Pb2CdSn2S5 (space group R-3m) by SCAN -> calculated direct band gap 0.473 eV
orthorhombic Ga4InAlCu2La2 (space group Pmm2), -0.75% biaxial strain in the (100) plane by MACE-MPA-0 (machine-learned potential) -> E(ε) − E(0) 1.004 meV per atom, mean in-plane stress (negative in compression) -1.069 GPa
monoclinic NiAl (space group C2/m) by r2SCAN -> shortest center-to-vertex distance in the Ni coordination polyhedron 2.361 Å, first-shell Ni bond distance (max.) 2.804 Å
monoclinic FeCo (space group C2/m), +1.5% biaxial strain in the (001) plane by PBEsol -> atomic volume 10.0 Å³ per atom [observed: unstrained FeCo (Pm-3m): volume 11.66 Å³/atom (diffraction)]
monoclinic MnNb2Se4 (space group C2/m), spins ferromagnetic by HLE17 -> total magnetic moment per atom 0.66 Bohr magnetons per atom
NbAlRu (space group Pmma) by PBEsol -> E_f -0.30 eV atom⁻¹
monoclinic PtSnTiTe6 (space group Cm), -3.6% biaxial strain in the (010) plane, other dimensions held by rev-vdW-DF2 -> calculated band gap 0.00 eV
monoclinic dicesium pentasulfide (Cs2S5) (space group C2/m) by r2SCAN -> G_Hill 9.85 GPa, Young's modulus (Voigt–Reuss–Hill average) 25.41 GPa, νH 0.290, polycrystalline longitudinal sound velocity 3.156 km/s, vt (polycrystal) 1.717 km/s
zinc-blende gallium mononitride (space group F-43m) by CAM-B3LYP -> calculated direct band gap 6.080 eV [observed: band gap 3.28 eV (zincblende)]
tetragonal CuAg5Ni4 (space group P4/mmm) by HSE06 -> calculated band gap 0.00 eV
monoclinic C10H10Cl4N2Zn (space group P2_1/c) by HSE06+D3(BJ) (remark: doubtful: the cell isn't fully relaxed) -> electron effective mass 4.01 m_0
orthorhombic Pd3Te2 (space group Cmcm) by PET-OMat-S (machine-learned potential) -> E_f -0.34 eV atom⁻¹